Computed values

1. NiAs-type CrSb: r²SCAN density of electronic states g(E) within roughly 0.2 eV on either side of the Fermi level 0.422 states/eV per atom, Fermi-surface average of vF 5.010 10⁵ m/s, spin polarization ratio near the Fermi energy 71.62 %, largest on-site spin moment 3.341 μB; vs experimental value: ordered moment = 2.7 μB (B8_1 (NiAs type), for Cr, given as 2S, below Neel point, neutron diffraction)
2. CuPt-ordered GaP₀.₅As₀.₅: LAK (remark: doubtful: it includes the strain energy of another functional's geometry) formation enthalpy -0.52 eV per atom
3. zinc-blende GaN in F-43m: DFT-LDA bulk elastic modulus 201 GPa; vs experimental value: GaN (wurtzite, P63mc): bulk modulus = 207 GPa (single crystal, X-ray diffraction)
4. intermetallic AgCu₂Al in F4̄3m, under 1.5 GPa: WC mean atomic volume 13.4 Å^3/atom
5. chromium titanium hafnium nitride (CrTi₂HfN₄) in Pmmm, ε_biax = +2% in the (001) plane: rVV10 density of electronic states g(E) within roughly 0.2 eV on either side of the Fermi level 0.421 states/eV per atom, spin polarization ratio near the Fermi energy -7.06 %, largest on-site spin moment 2.081 μB
6. 4H-SiC, ε_biax = -0.5% in the (0001) plane: GGA-PBEsol εs 10.6; vs experimental value: unstrained SiC (4H, P63mc): static permittivity = 9.7 (300 K)
7. Al2AsSb in P3m1: MACE-MPA-0 (machine-learned potential) (remark: without LO-TO splitting) top zone-centre optical mode 328 cm⁻¹
8. Sc2Ag2Sn in P4/mbm: GGA-PBE crystal density 6.699 g/cm3, ⟨dNN⟩ 2.846 angstrom, a 7.632 angstrom, cell parameter along the c axis 3.612 angstrom, mean bond length between the Ag site and its 9 nearest neighbours 2.900 angstrom
9. copper cobalt iodide (CuCo₂I₆), atomically thin sheet: GGA-PBE ⟨dNN⟩ 2.628 angstrom, geometric thickness (center to center of the outermost atoms) 3.238 angstrom, a 3.906 angstrom, b lattice parameter 20.44 angstrom, mean bond length between the Co site and its 6 nearest neighbours 2.652 angstrom
10. lithium magnesium aluminum oxide (LiMg₆AlO₈) in P4/mmm: mBJ hole effective mass (harmonic mean over directions) 1.711 mₑ
11. NbW2IrO8 in Cmmm: GGA-PBE formation enthalpy -1.81 eV per atom
12. rock-salt TbAs, ε_biax = -1.5% in the (001) plane: GGA-PBEsol mean atomic volume 23.2 Å^3/atom; vs experimental value: unstrained TbAs (Fm-3m): volume = 24.69 Å³/atom (diffraction)
13. rutile HfO₂ in P4₂/mnm: DFT-LDA crystal density 9.567 g/cm3, ⟨dNN⟩ 2.065 angstrom, a 4.789 angstrom, cell parameter along the c axis 3.186 angstrom, mean bond length between the Hf site and its 6 nearest neighbours 2.068 angstrom; vs experimental value: HfO2 (tetragonal, P42/nmc): density = 10.01 g/cm³
14. titanium oxide (TiO₂) in Fd3̄m: GGA-PBE calculated bandgap 3.23 eV; vs experimental value: TiO2 (TiO2(B)): band gap = 3.0 eV (n-type)
15. cadmium tin oxide (CdSnO₃) in Cm: r²SCAN average electron effective mass 0.17 mₑ
16. Sc4HgPb in P-6m2: GGA-PBE density of electronic states g(E) within roughly 0.2 eV on either side of the Fermi level 1.403 states/eV per atom
17. cesium manganese telluride (Cs₂MnTe₂) in Ibam, [010] axis strained uniaxially by -3%: SCAN largest on-site spin moment 4.396 μB
18. tantalum oxide (Ta₂O₅) in Pmmn, [010] axis strained uniaxially by +2.25%: GGA-PBE hole effective mass (harmonic mean over directions) 2.160 mₑ
19. SrMg₂CO in P3m1, ε_biax = -1.6% in the (101̄0) plane: GGA-PBEsol lowest zone-centre optic mode frequency (negative when imaginary) 131.4 cm⁻¹
20. gadolinium osmium aluminum carbide (GdOs₂AlC) in Cmcm: PBE+U total magnetic moment per atom 1.44 Bohr magnetons per atom
21. W3Ge2Si4 in Fmm2, -0.8% biaxial strain in the (010) plane: r²SCAN (remark: doubtful) density of electronic states g(E) within roughly 0.2 eV on either side of the Fermi level 0.081 states/eV per atom
22. Ga₄Al₄P₇As in P3m1: PBE+D3 hole effective mass (harmonic mean over directions) 0.286 mₑ
23. barium lanthanum tantalum oxide (Ba₂LaTaO₆) in Fm3̄m: GGA-PBE mean high-frequency relative permittivity 4.628, orientationally averaged refractive index in the long-wavelength limit 2.151, birefringence (ne − no) 0.000
24. LaPb2TaO6 in C2/m, +2.4% biaxial strain in the (001) plane: GGA-PBEsol hole effective mass (harmonic mean over directions) 0.777 mₑ, energy relative to the unstrained structure 6.512 meV/atom, average in-plane stress (σxx + σyy)/2 (tensile > 0) 2.800 GPa